First-principles data

| Crystal | Space group | Case | Theory | Volume per atom [Å^3/atom] | expt. |
|---|---|---|---|---|---|
| ordered Si$_{0.25}$Ge$_{0.75}$C | P$\bar{4}$3m | +1% [001] uniaxial strain | SevenNet-0 (machine-learned potential) | 11.8 | - |
| H$_{2}$SeO$_{3}$ | P1 | - | PET-OMAD-S+D3(BJ) (machine-learned potential) | 10.5 | - |
| PdPt$_{3}$Si$_{4}$ | Amm2 | +2% [010] uniaxial strain | MACE-MPA-0 (machine-learned potential) | 14.4 | - |
| B$_{2}$NP | R3m | - | r2SCAN meta-GGA | 8.8 | - |
| PdNiGe$_{2}$ | Pmn2$_{1}$ | ε$_{biax}$ = +3.6% in the (001) plane | DFT (PBE) | 15.7 | - |
| AgYS$_{2}$ | R$\bar{3}$m | - | DFT-LDA | 19.7 | - |
| CaCu5-type YCu$_{5}$ | P6/mmm | - | DFT-LDA | 13.7 | volume 14.76 Å³/atom (diffraction) |
| TaNbO$_{5}$ | P2$_{1}$/m | +2.4% [010] uniaxial strain | PET-OMat-S (machine-learned potential) | 14.6 | - |
| LiPdCd$_{2}$ | Fm$\bar{3}$m | at 5 GPa | rev-vdW-DF2 | 16.3 | - |
| indium monoantimonide | - | - | r²SCAN+D3(BJ) | 34.3 | volume 33.98 Å³/atom (diffraction) |
| nevskite (bismuth monoselenide) | - | ε$_{biax}$ = -0.5% in the (0001) plane | GFN1-xTB (tight binding) | 26.6 | unstrained BiSe (Fm-3m): volume 26.87 Å³/atom (diffraction) |
| bcc elemental tantalum | - | at 5 GPa | PET-OMAD-S (machine-learned potential) | 17.2 | Ta (Im-3m) at ambient pressure: volume 18.01 Å³/atom (diffraction) |